Crystal; Symmetry; Case; observed; Functional; Volume per atom [A^3/atom]
Cu1 Ge1 P2; I-42d; -; -; hybrid DFT (HSE06); 19
antifluorite K2O; Fm-3m; -; volume 22.22 Å³/atom (diffraction); hybrid DFT (HSE06); 22
scandium lithium copper oxide (Sc2LiCuO4); R-3m; 1/1 superlattice; -; rigid-ion Morse (force field); 13
N1 S1 Y1 Zn1; R-3m; -; -; PET-OMAD-S+D3(BJ) (machine-learned potential); 16
Nb2Ni; I4/mcm; -; -; MACE-MPA-0 (machine-learned potential); 16
2H-MoTe2; -; uniaxial [11-20] strain of +2%; unstrained MoTe2 (P63/mmc): volume 24.96 Å³/atom (diffraction); rev-vdW-DF2; 26
K3 Rb3 S2 Se3 Te1; R3; uniaxial [1-100] strain of -0.75%; -; hybrid DFT (HSE06); 38
ordered BaAgI0.5Br2.5; Cm; -; -; DFT (r2SCAN); 36